How well do first-principles methods describe Na2CuP2O7 (C2/c)?

Volume. Experiment gives 12.77 Å³/atom (diffraction). Calculations give 12.7 Å³/atom with r2SCAN+U and 12.69 Å³/atom with DFT (r2SCAN).